HSE06 hybrid DFT run on marcasite-type FeSe2 [Pnnm, #58], at 2 GPa finished: calculated electronic band gap = 1.51 eV; vs measured: FeSe2 (orthorhombic, Pnnm) at ambient pressure: band gap = 1.0 eV
PBE+D3 run on cubic Cu2O [Pn-3m, #224] finished: calculated electronic band gap = 0.56 eV; vs measured: band gap = 2.1 eV (direct)
DFT (PBE) run on γ-AlTi [P4/mmm, #123], at 8 GPa finished: calculated electronic band gap = 0.00 eV; vs measured: AlTi (phase not stated) at ambient pressure: band gap = 0 eV (metallic, no gap)
HSE06@PBE run on cubic Mg3NF3 [Pm-3m, #221], +2.4% biaxial strain parallel to (111), zero out-of-plane strain finished: calculated electronic band gap = 4.82 eV
optB88-vdW run on cubic AlTa3C [Pm-3m, #221] finished: calculated electronic band gap = 0.00 eV
revPBE run on CrB-type NiB, at 6 GPa finished: calculated electronic band gap = 0.00 eV; vs measured: NiB (Cmcm) at ambient pressure: band gap = 0 eV (metallic, no gap)
WC run on c-BN, -0.5% (111) biaxial strain finished: calculated electronic band gap = 4.35 eV; vs measured: unstrained BN (zinc blende, F-43m): band gap = 6.36 eV (8 K, luminescence excitation spectroscopy)
HSE06 hybrid DFT run on fluorite CeO2, [111] axis strained uniaxially by -1% finished: calculated electronic band gap = 3.60 eV; vs measured: unstrained CeO2 (Fm-3m): band gap = 3.2 eV (approximate value)
DFT (PBEsol) run on tetragonal Al4CuRh [I422, #97] finished: calculated electronic band gap = 0.00 eV
PBE0 run on rock-salt CsBr finished: calculated electronic band gap = 6.48 eV; vs measured: CsBr (Pm-3m): band gap = 7.3 eV
HSE06 hybrid DFT run on tetragonal ZnMgO2 [P4/mmm, #123] finished: calculated electronic band gap = 3.44 eV; vs measured: ZnMgO2 (alloy, P63mc): band gap = 4.5 eV (film)
r²SCAN+rVV10 run on beta-Mg2Si, [001] axis strained uniaxially by +3% finished: calculated electronic band gap = 0.32 eV; vs measured: unstrained Mg2Si (antifluorite, Fm-3m): band gap = 0.77 eV (0 K)